NbWMo₂C₂ (niobium tungsten molybdenum carbide) (No. 4), (001) surface plane, 6.1 Å film by DFT (r2SCAN) -> surface energy 3.28 J/m2
Co₄In₄Sn₂BiSb (No. 6) by hybrid DFT (HSE06) -> electronic density of states near the Fermi level (within about 0.4 eV) 0.494 states/eV per atom
L10 NiPt (No. 123) by vdW-DF2 -> electronic density of states near the Fermi level (within about 0.4 eV) 1.525 states/eV per atom, spin polarisation near the Fermi level -23.27 %, largest atomic spin magnetic moment 0.562 Bohr magnetons; vs lab value: Ni0.5Pt0.5 (alloy, Fm-3m): ordered moment 0.28 μB (for Ni, magnetic diffuse neutron scattering)
CaPdBN (No. 129) by DFT-PBEsol -> mean atomic volume 13.2 Å³/atom
Sr₂Au₄GaAl₃ intermetallic (No. 115) by rMS-RPBEl -> electronic density of states near the Fermi level (within about 0.4 eV) 0.445 states/eV per atom
rock salt GaN, substitutional Mo on the Ga site (Mo_Ga), 1 in 27 by HISS (remark: doubtful) -> calculated largest Eg near the Fermi energy 1.923 eV; vs lab value: undoped GaN (adamantine): band gap 3.4 eV (300 K)
MgV₂Pd₉ intermetallic (No. 123), neutral Mg vacancy (Vac_Mg), 48-atom cell, from the pure elements by MACE-MPA-0 (machine-learned potential) -> formation enthalpy 2.92 eV
NiAuIn2 (P-3m1), (11-20) surface, 4.2 Å film by r2SCAN+SOC -> electron work function 4.29 eV
ZnIn₂SiN₄ (No. 121) by SG4 -> mean atomic volume 12.6 Å³/atom
Ba₄Zr₃O₁₀ (barium zirconium oxide) (No. 139), substitutional P on the O site (P_O) (site 3 of 4), 1 in 20 by DFT (r2SCAN) (remark: doubtful) -> net μ_spin per cell 0.333 Bohr magnetons, largest atomic spin magnetic moment 0.201 Bohr magnetons
BaP₃ (barium phosphide) (No. 12), substitutional As on the P site (As_P) (3-fold site), 1 in 24 by hybrid DFT (HSE06) -> calculated largest Eg near the Fermi energy 1.194 eV, calculated ε(lowest unoccupied) − ε(highest occupied) 1.194 eV
Sr₂PdGa₁₀ intermetallic (No. 139), substitutional Na on the Sr site (Na_Sr), 1 in 4 by DFT (r2SCAN) -> electronic density of states near the Fermi level (within about 0.4 eV) 0.264 states/eV per atom
Sc3Ni7P4 (C2/m), neutral Sc vacancy (16-fold site), 28-atom cell by hybrid DFT (HSE06) -> electronic density of states near the Fermi level (within about 0.4 eV) 0.394 states/eV per atom
Hf2Mn3Ga (P63/mmc), (10-10) surface, 4.2 Å film by PBEsol+DMFT -> largest lasting magnetic moment of any d shell in the paramagnetic regime 3.507 Bohr magnetons, largest equal-time local magnetic moment of any d shell 3.650 Bohr magnetons
TiCu2 (Cmcm), (100) surface, 15.7 Å film by PET-OMAD-S (machine-learned potential) -> surface energy 2.20 J/m2
CdFeGe₂O₆ (No. 15) by hybrid DFT (HSE06) -> total magnetic moment per atom 0.40 μB per atom